Formula  Symmetry  System  lab value  Method  Remark  top zone-centre optical mode [cm^-1]
ordered AgBTe0.5SSe0.5  C2  +2.4% biaxial strain in the (001) plane  -  DFT (PBEsol)  without LO-TO splitting  639
Ga2S3  C2/m  -  Ga2S3 (Cc): highest zone-centre phonon = 407 cm⁻¹ (powder, Raman scattering)  HSE06+D3(BJ)  without LO-TO splitting  428
LaPtGe3  I4mm  -  -  PET-OMAD-S (machine-learned potential)  without LO-TO splitting  246
Sc3N2  P-3m1  +1.5% biaxial strain in the (0001) plane, other dimensions held  -  HSE06 hybrid DFT  without LO-TO splitting  534
FeSe  P63/mmc  -  -  DFT (PBEsol)  without LO-TO splitting  211
YLiS2  I41/amd  +0.8% biaxial strain in the (001) plane  -  r2SCAN meta-GGA  without LO-TO splitting  279
Al3PdY3Ge2  P-62m  -  -  MACE-MPA-0 (machine-learned potential)  without LO-TO splitting  282
ordered Ge0.625Si0.375  R3m  -  -  MACE-MPA-0 (machine-learned potential)  without LO-TO splitting  339
TcRbF6  Fm-3m  -  -  DFT (PBEsol)  without LO-TO splitting  660
SnHfS3Te  P3m1  -  -  rVV10  without LO-TO splitting  302
Al2In3NP4  Imm2  -  -  GFN1-xTB (tight binding)  without LO-TO splitting  492
Bi3Ba2  Immm  +2% biaxial strain in the (001) plane, other dimensions held  -  DFT (PBEsol)  without LO-TO splitting  100
Al2TeSe4  I4/m  -1% biaxial strain in the (001) plane  -  r2SCAN meta-GGA  without LO-TO splitting  418
TaLiN2  I-42d  -  -  DFT (PBEsol)  without LO-TO splitting  917
RhIr3Mn2Ta2  Fmmm  -  -  MACE-MPA-0 (machine-learned potential)  without LO-TO splitting  230
Fe2RuIrSr2Ge4  C222  -  -  PET-OMat-S (machine-learned potential)  without LO-TO splitting  285
CoCd4  I4/m  +2.25% biaxial strain in the (001) plane  -  PET-OMat-S (machine-learned potential)  without LO-TO splitting  192
wurtzite AlAs  -  at 1 GPa  AlAs (zinc blende, F-43m) at ambient pressure: highest zone-centre phonon = 363 cm⁻¹ (Raman)  r2SCAN meta-GGA  without LO-TO splitting  371
Fe3Mn  Pm-3m  -  -  DFT (PBEsol)  doubtful; without LO-TO splitting  255
NbAs2  C2/m  +0.5% biaxial strain in the (001) plane  unstrained NbAs2 (monoclinic, C2/m): highest zone-centre phonon = 300 cm⁻¹ (single crystal, 10 K, polarized Raman scattering)  PET-OMat-S+D3(BJ) (machine-learned potential)  without LO-TO splitting  278
AlPd2Y  P63/mmc  -  -  PET-OMAD-S (machine-learned potential)  without LO-TO splitting  289
Al3AgAs2Te2  P-4m2  -  -  PBEsol+D3(BJ)  without LO-TO splitting  380
AgSO4  P-1  -1.5% biaxial strain in the (010) plane  unstrained AgSO4 (beta, monoclinic CuSO4-related, P21/c): highest zone-centre phonon = 1184 cm⁻¹ (powder, Raman spectroscopy)  r2SCAN meta-GGA  without LO-TO splitting  1095
La3SbBiAs  C2/c  at 0.5 GPa  -  PET-MAD-S 1.6 (machine-learned potential)  without LO-TO splitting  140
Rb2CdHgSb2  P-6m2  -  -  DFT (PBEsol)  without LO-TO splitting  162
ZnRhMg  Imma  -  -  DFT (PBEsol)  without LO-TO splitting  331
GaLi2  Cmcm  +1% uniaxial strain along [010]  -  r2SCAN meta-GGA  without LO-TO splitting  419
FeYSi  P4/nmm  -  -  HSE06 hybrid DFT  without LO-TO splitting  386
Ti5Ru  Cmmm  -  -  r2SCAN meta-GGA  without LO-TO splitting  263
In4SbPBi2  I-4  +1% biaxial strain in the (001) plane  -  DFT (PBEsol)  without LO-TO splitting  284
GaIn2B6  R-3m  -  -  PET-OMat-S (machine-learned potential)  without LO-TO splitting  744
YScO2H2  P-4m2  -  -  MACE-MPA-0 (machine-learned potential)  without LO-TO splitting  1193